* Al3P2As (space group Imm2): PET-MAD-S 1.6 (machine-learned potential) bulk modulus 75 GPa
* hexagonal tungstia (space group P6/mmm): PET-MAD-S 1.6 (machine-learned potential) bulk modulus 170 GPa; vs experiment: WO3 (P21/c): bulk modulus = 27 GPa
* LaAg<sub>2</sub>Al<sub>3</sub> (space group P6/mmm): PBE bulk modulus 82 GPa
* β-tritin tetranitride (space group P6<sub>3</sub>/m): PBE bulk modulus 107 GPa; vs experiment: Sn3N4 (Fd-3m): bulk modulus = 158 GPa (powder, high-pressure X-ray diffraction in argon)